compound; symmetry; case; theory; computed band gap [eV]; lab value
AlB2N3; I-4m2; -; PW91; 3.22; -
α-Li2O; -; (111) surface, 10.7 Å thick film; revPBE; 3.14; bulk Li2O (Fm-3m): band gap = 8.0 eV
GeH; P-3m1; -; PBE0@PBE; 2.33; -
CdCl2; R-3m; -; r²SCAN+D4; 4.17; band gap = 6.4 eV (single crystal, near-normal-incidence reflectance)
Sc4AlN5; Immm; (010) surface, 6.6 Å film; HSEsol; 1.49; -
Pb2ZrTiO6; R3m; -; r²SCAN0; 5.13; -
NaLaHf2O6; Imm2; -; GGA-PBEsol; 4.12; -
A-type Y2O3; -; -; r²SCAN; 4.73; Y2O3 (Ia-3): band gap = 5.5 eV